Calculated properties

PBEsol run on rutile-type ZrO2 finished: cell volume per atom = 12.7 A^3/atom [measured: ZrO2 (P21/c): volume 11.88 Å³/atom (diffraction)]
PBE run on ZrTiSi4 (Amm2), +1% biaxial strain in the (001) plane finished: cell volume per atom = 15.8 A^3/atom
MACE-MPA-0 (machine-learned potential) run on rhombohedral MgCdSn2O6 (R3), at 3 GPa finished: cell volume per atom = 12.2 A^3/atom
PBE run on ZrSnTe (P4/nmm) finished: cell volume per atom = 24.7 A^3/atom